LiAgPb2I6 (space group R3), external pressure of 2 GPa; DSH; calculated smallest direct gap 3.636 eV
InAl3Ga3P4Sb3 (space group Cm), biaxial ε∥ = +3%, (001) plane; DSH; calculated smallest direct gap 1.054 eV
r-BN (space group R3m), +0.75% biaxial strain in the (0001) plane; GFN1-xTB (tight binding); calculated smallest direct gap 3.982 eV [expt.: BN (hexagonal (layered), P63/mmc): smallest direct gap = 6.42 eV (film, 300 K, photocurrent excitation spectroscopy)]
emplectite (CuBiS2); PBEsol+D3(BJ); calculated smallest direct gap 0.656 eV [expt.: band gap = 1.65 eV (approximate value)]
MgCd3Hg2S6 (space group P3m1); DFT (PBEsol); calculated smallest direct gap 0.409 eV
TaNiGa (space group F-43m), biaxial ε∥ = +1%, (001) plane; HSE06 hybrid DFT; calculated smallest direct gap 0.377 eV; energy relative to the unstrained cell 3.154 meV/atom; mean in-plane stress, positive in tension 3.240 GPa
In5AlN6 (space group P31m); GW (G₀W₀@HSE06); calculated smallest direct gap 1.280 eV
SnZnS2 (space group R3m), +1.5% biaxial strain in the (0001) plane, other dimensions held; LC-ωPBE; calculated smallest direct gap 6.053 eV
WTiS2Se2 (space group P-6m2); GFN1-xTB (tight binding) (remark: doubtful: the gap is so narrow that the bands may be crossed or inverted); calculated smallest direct gap 0.298 eV
RbLiMgS2 (space group I-4m2), same cell size and shape as KLiMgS2; TASK; calculated smallest direct gap 5.354 eV
AgCuZnPbSe4 (space group I-4); HSE12 (remark: doubtful); calculated smallest direct gap 0.408 eV
In3AlAs2Sb2 (space group Pmm2), +1% uniaxial strain along [010]; GW (G₀W₀@r2SCAN); calculated smallest direct gap 0.464 eV
K2PtP2 (space group Cmcm); B1WC; calculated smallest direct gap 1.710 eV
MgSiO3 (space group P2_1/m); DFT-LDA; calculated smallest direct gap 5.087 eV [expt.: MgSiO3 (enstatite, Pbca): band gap = 8.8 eV (300 K, normal-incidence specular reflectance)]
Ba2BiNbO6 (space group R-3), +2% biaxial strain in the (0001) plane; HISS; calculated smallest direct gap 3.658 eV [expt.: Ba2BiNbO6 (double perovskite, R-3): smallest direct gap = 3.24 eV (film, UV-vis transmission and reflection)]
TiSi2C3 (space group I-4m2), +0.75% [001] uniaxial strain; DFT (PBEsol); calculated smallest direct gap 0.758 eV